DFT results

r²SCAN gives La2CrVO6 [P21/c, monoclinic] a cell volume per atom of 11.9 Å³/atom.
r²SCAN gives Ru2SiB2 [I4/mmm, tetragonal] a cell volume per atom of 10.6 Å³/atom.
HSE06 predicts that U4CPS2 [R-3m, rhombohedral] has a cell volume per atom of 20.6 Å³/atom.
r2SCAN+D4 predicts that CuBr [I4/m, tetragonal] has a cell volume per atom of 20.2 Å³/atom. When CuBr (F-43m) is measured, the volume is 23.09 Å³/atom (diffraction).
r2SCAN+U gives PbFeO2 [Imma, orthorhombic] a cell volume per atom of 15.4 Å³/atom.
r²SCAN predicts that NaNiH3 [Pm-3m] has a cell volume per atom of 7.8 Å³/atom.
PBE gives α-SnS [Pnma] a cell volume per atom of 25.7 Å³/atom. In the lab, it shows a volume of 24.19 Å³/atom (diffraction).
r²SCAN gives Ti5Sn [Cmmm] a cell volume per atom of 18.1 Å³/atom.
r2SCAN+rVV10 gives RbNaMn2P2 [P4mm] a cell volume per atom of 22.5 Å³/atom.
r²SCAN gives Ag2AuIn4Pb2 [I4/mmm, tetragonal] a cell volume per atom of 25.5 Å³/atom.
r2SCAN+U predicts that Cr3V3O10 [P-1] has a cell volume per atom of 10.1 Å³/atom.
r²SCAN gives La12Ru2Cu2Ag3 [Immm] a cell volume per atom of 29.6 Å³/atom.
r2SCANh predicts that BaNd2ZnS5 [I4/mcm, tetragonal] has a cell volume per atom of 23.6 Å³/atom. In experiments on it, the volume is 23.24 Å³/atom (diffraction).
r2SCAN+rVV10 predicts that Ba(OH)2·H2O [Cm, monoclinic] has a cell volume per atom of 10.1 Å³/atom.
PBE predicts that Ti5SnS4 [P-6m2, hexagonal] has a cell volume per atom of 15.9 Å³/atom.
r2SCAN+rVV10 gives KFeSe2 [C2/c, monoclinic] a cell volume per atom of 27.0 Å³/atom.